According to PBE+D3(BJ), hexagonal AlAsSe$_2$Te$_2$ (P$\bar{6}$m2, #187) has an E$_f$ of -0.13 eV/atom. According to MACE-MPA-0 (machine-learned potential), rhombohedral CoPtSi$_4$ (R$\bar{3}$m, #166) has an E$_f$ of -0.44 eV/atom. According to LAK, rutile-type silicon(IV) oxide has an E$_f$ of -2.84 eV/atom. In the lab, it shows a formation enthalpy of -874.4 kJ/mol (stishovite, 298 K). At the LDA level, Pb2CoZnO4 (P4/mmm) (remark: doubtful: it includes the strain energy of another functional's geometry) shows an E$_f$ of -1.12 eV/atom. At the SevenNet-l3i5 (machine-learned potential) level, trigonal VSiCSn (P3m1, #156) shows an E$_f$ of 0.73 eV/atom. According to PBEsol, orthorhombic TiNbGe$_4$ (F222, #22) has an E$_f$ of -0.49 eV/atom. According to PBE+D3(BJ), monoclinic AlTaCl$_8$ (P2, #3) has an E$_f$ of -1.50 eV/atom. At the r2SCAN level, YInAlN3 (P3m1) shows an E$_f$ of -0.92 eV/atom. At the LDA level, hexagonal YNi$_5$ (P6/mmm, #191) (remark: doubtful) shows an E$_f$ of -0.35 eV/atom. Experiment gives YNi5 (P6/mmm) a formation enthalpy of -204.6 kJ/mol (298 K, experimental value quoted from Pasturel et al.). According to PBEsol, Na5InSe2S2 (P21) has an E$_f$ of -0.99 eV/atom. According to LDA, tetragonal SnGe$_3$ (P$\bar{4}$m2, #115) has an E$_f$ of 0.05 eV/atom. According to PET-OMat-S (machine-learned potential), antiperovskite Fe$_3$GaC has an E$_f$ of -0.09 eV/atom.